Compound & Symmetry & Case & Functional & Remark & Result & expt. \\
\hline
HfW3C2 & P6_3/mmc & - & r2SCAN meta-GGA & - & near-Fermi-level density of states (DOS, window half-width ≈ 0.4 eV) 0.678 states/eV per atom & - \\
V2WC3 & P-62c & with the lattice vectors of V2WN3 & GGA-PBE & - & near-Fermi-level density of states (DOS, window half-width ≈ 0.4 eV) 0.716 states/eV per atom & - \\
NbRu2IrO8 & Cmm2 & - & DFT-LDA & - & near-Fermi-level density of states (DOS, window half-width ≈ 0.4 eV) 0.477 states/eV per atom & - \\
TaPt3Se8 & P2/m & - & PBE+D3(BJ) & doubtful: the average over energy may be far from the value at the Fermi level itself, and can even change the other way & near-Fermi-level density of states (DOS, window half-width ≈ 0.4 eV) 0.361 states/eV per atom & - \\
Ta3VS10 & Pmm2 & 1 GPa & GGA-PBE & - & near-Fermi-level density of states (DOS, window half-width ≈ 0.4 eV) 0.455 states/eV per atom & - \\
YB12 & Fm-3m & - & RPBE & doubtful & near-Fermi-level density of states (DOS, window half-width ≈ 0.4 eV) 0.077 states/eV per atom & - \\
Fe3CoNi8 & Pmmm & -1.5% isotropic strain within the (100) plane & GGA-PBEsol & - & near-Fermi-level density of states (DOS, window half-width ≈ 0.4 eV) 0.839 states/eV per atom; degree of spin polarisation around EF -53.75 %; maximum site-projected spin moment 2.787 μB; strain energy 4.671 meV per atom; average in-plane stress (σxx + σyy)/2 (tensile > 0) -4.829 GPa & - \\
Sn3C2Ge & P3m1 & (0001) biaxial strain, ε∥ = -3.6%, ε⊥ = 0 & revTPSS & - & near-Fermi-level density of states (DOS, window half-width ≈ 0.4 eV) 0.249 states/eV per atom & - \\
PdCrO2 & C2/m & under uniaxial strain of +3% in the [010] direction & DFT-LDA & - & near-Fermi-level density of states (DOS, window half-width ≈ 0.4 eV) 0.321 states/eV per atom; maximum site-projected spin moment 2.002 μB; strain energy 7.000 meV per atom; uniaxial stress (+ tensile, − compressive) 7.073 GPa & unstrained PdCrO2 (delafossite, R-3m): ordered moment = 2.2 μB (single crystal, for Cr, 2 K, single-crystal neutron diffraction) \\
GdFeO3-type YVO3 & - & - & GGA-PBE & - & near-Fermi-level density of states (DOS, window half-width ≈ 0.4 eV) 0.491 states/eV per atom; degree of spin polarisation around EF 99.58 %; maximum site-projected spin moment 1.471 μB & ordered moment = 1.6 μB (distorted perovskite, below 71 K, for V, neutron scattering) \\
VMo3S6Se2 & Pm & with the lattice vectors of TaMo3S6Se2 & optB86b-vdW & doubtful & near-Fermi-level density of states (DOS, window half-width ≈ 0.4 eV) 0.258 states/eV per atom & - \\
CuGe2Sn3O6 & P4mm & - & GGA-PBE & doubtful & near-Fermi-level density of states (DOS, window half-width ≈ 0.4 eV) 0.136 states/eV per atom; degree of spin polarisation around EF -3.66 % & - \\
Mo6NiS8 & R-3 & - & GGA-PBEsol & doubtful & near-Fermi-level density of states (DOS, window half-width ≈ 0.4 eV) 0.674 states/eV per atom; degree of spin polarisation around EF -15.73 % & - \\
Mo2CrN3 & R-3c & - & GGA-PBE & - & near-Fermi-level density of states (DOS, window half-width ≈ 0.4 eV) 0.633 states/eV per atom & - \\
GeSi3C3Sn & Pm & under uniaxial strain of +0.75% in the [001] direction & GGA-PBE & - & near-Fermi-level density of states (DOS, window half-width ≈ 0.4 eV) 0.127 states/eV per atom; strain energy 0.511 meV per atom; uniaxial stress (+ tensile, − compressive) 1.750 GPa & - \\
BaNi2GeAs & Cm & - & GGA-PBEsol & - & near-Fermi-level density of states (DOS, window half-width ≈ 0.4 eV) 0.603 states/eV per atom; energy relative to the C2/m ordering with 44% unlike pairs -3.680 meV per atom & - \\
CrVO4-type PVO4 & Cmcm & -0.75% isotropic strain within the (001) plane & GGA-PBEsol & - & near-Fermi-level density of states (DOS, window half-width ≈ 0.4 eV) 0.448 states/eV per atom; degree of spin polarisation around EF 99.98 %; maximum site-projected spin moment 1.870 μB; strain energy 0.922 meV per atom; average in-plane stress (σxx + σyy)/2 (tensile > 0) -1.783 GPa & unstrained PVO4 (Cmcm): ordered moment = 0.8 μB (for V, 2 K, neutron powder diffraction) \\
Ti3SiSe8 & C2/m & -0.8% isotropic strain within the (100) plane & GGA-PBE & - & near-Fermi-level density of states (DOS, window half-width ≈ 0.4 eV) 0.347 states/eV per atom & - \\
TaNbC & P3m1 & P3m1 atomic arrangement with 17% mixed pairs & GGA-PBE & - & near-Fermi-level density of states (DOS, window half-width ≈ 0.4 eV) 0.374 states/eV per atom & - \\
Pd2Ni6GeSi7 & Pm & -0.75% uniaxial strain along [010] & GGA-PBEsol & - & near-Fermi-level density of states (DOS, window half-width ≈ 0.4 eV) 0.290 states/eV per atom; uniaxial stress (+ tensile, − compressive) -0.934 GPa & - \\
Fe2CrO4 & C2/c & with the lattice vectors of Mn2CrO4 & GGA-PBEsol & - & near-Fermi-level density of states (DOS, window half-width ≈ 0.4 eV) 0.711 states/eV per atom; degree of spin polarisation around EF -14.63 %; maximum site-projected spin moment 3.487 μB & - \\
HfTi2VO8 & P2 & under uniaxial strain of -1% in the [010] direction & DFT-LDA & doubtful & near-Fermi-level density of states (DOS, window half-width ≈ 0.4 eV) 0.276 states/eV per atom; degree of spin polarisation around EF 78.88 % & - \\
AlB5N3P3 & Amm2 & at 6 GPa & r2SCAN+rVV10 & doubtful & near-Fermi-level density of states (DOS, window half-width ≈ 0.4 eV) 0.117 states/eV per atom & - \\
Au2AgPb & P-6m2 & 0.5 GPa & DFT-LDA & doubtful & near-Fermi-level density of states (DOS, window half-width ≈ 0.4 eV) 0.344 states/eV per atom & - \\
CoNi3Al8 & P4/mmm & - & DFT-LDA & - & near-Fermi-level density of states (DOS, window half-width ≈ 0.4 eV) 0.483 states/eV per atom & - \\
Nb3W3C2N4 & Cm & +2.25% biaxial strain in the (001) plane, other dimensions held & r2SCAN+rVV10 & - & near-Fermi-level density of states (DOS, window half-width ≈ 0.4 eV) 0.160 states/eV per atom & - \\
Ba2LaAg3O6 & P4/mmm & +3% isotropic strain within the (110) plane & GGA-PBEsol & doubtful & near-Fermi-level density of states (DOS, window half-width ≈ 0.4 eV) 0.142 states/eV per atom & - \\
Ni4GeSi & Pmn2_1 & under uniaxial strain of +1% in the [010] direction & GGA-PBEsol & - & near-Fermi-level density of states (DOS, window half-width ≈ 0.4 eV) 0.430 states/eV per atom; strain energy 0.465 meV per atom; uniaxial stress (+ tensile, − compressive) 1.090 GPa & - \\
Fe7Ge4 & P-6m2 & - & GGA-PBE & - & near-Fermi-level density of states (DOS, window half-width ≈ 0.4 eV) 0.834 states/eV per atom; degree of spin polarisation around EF -32.42 %; maximum site-projected spin moment 2.365 μB & - \\
VW2NbS8 & Pmm2 & +1% uniaxial strain along [100] & PBE+D3(BJ) & - & near-Fermi-level density of states (DOS, window half-width ≈ 0.4 eV) 0.304 states/eV per atom; degree of spin polarisation around EF -15.32 %; strain energy 0.954 meV per atom; uniaxial stress (+ tensile, − compressive) 1.908 GPa & - \\
L12 Pt3Mn & - & AFM, alternating (001) planes & GGA-PBE & - & near-Fermi-level density of states (DOS, window half-width ≈ 0.4 eV) 0.899 states/eV per atom; maximum site-projected spin moment 3.795 μB; total energy relative to the ferromagnetically initialized calculation 32.13 meV per Mn atom & Pt3Mn (Cu3Au type, Pm-3m): ordered moment = 3.64 μB (for Mn, ordered state) \\
SnSi5C4Ge2 & P3m1 & under uniaxial strain of -1.5% in the [1-100] direction & GFN1-xTB (tight binding) & - & near-Fermi-level density of states (DOS, window half-width ≈ 0.4 eV) 0.168 states/eV per atom & - \\